DFT results

We ran r2SCAN meta-GGA on AgF (silver fluoride) (F-43m) and found that its net magnetic moment is 0.00 μB per atom.

When C5 Ca4 Ni2 Rh1 (C2/m) is calculated with r2SCAN meta-GGA, the net magnetic moment is 0.00 μB per atom.

Experimentally, Y2Mn2O7 (Fd-3m) has a saturation moment per atom of 0.4818 μB (powder, 5 K, magnetization versus field). When pyrochlore Y2Mn2O7 is calculated with HSE06 hybrid DFT, the net magnetic moment is 0.55 μB per atom.

When Cr2 Hg1 S1 Se3 (Imm2) is calculated with r2SCAN meta-GGA, the net magnetic moment is 0.86 μB per atom.

We ran r2SCAN meta-GGA on Mg5 Rh6 Sb1 (Immm) and found that its net magnetic moment is 0.00 μB per atom.

We ran r2SCAN meta-GGA on CdCrO4 (cadmium chromate) (Cmcm) and found that its net magnetic moment is 0.00 μB per atom.

When Ga2 Mg1 S2 Se2 (R-3m) is calculated with r2SCAN+rVV10, the net magnetic moment is 0.00 μB per atom.

When In4 P1 Sb3 (P-43m) is calculated with r2SCAN+rVV10, the net magnetic moment is 0.00 μB per atom.

When Co8 Ge1 (I4/mmm) is calculated with r2SCAN meta-GGA, the net magnetic moment is 1.58 μB per atom.

When Hf1 Ni1 Y1 (Cmcm) is calculated with r2SCAN meta-GGA, the net magnetic moment is 0.00 μB per atom.

We ran r2SCAN meta-GGA on Hf4Ni3As8 (P-4m2) and found that its net magnetic moment is 0.00 μB per atom.

We ran r2SCAN+U on Cr1 F2 Mg1 O8 P2 V1 (P-1) and found that its net magnetic moment is 0.00 μB per atom.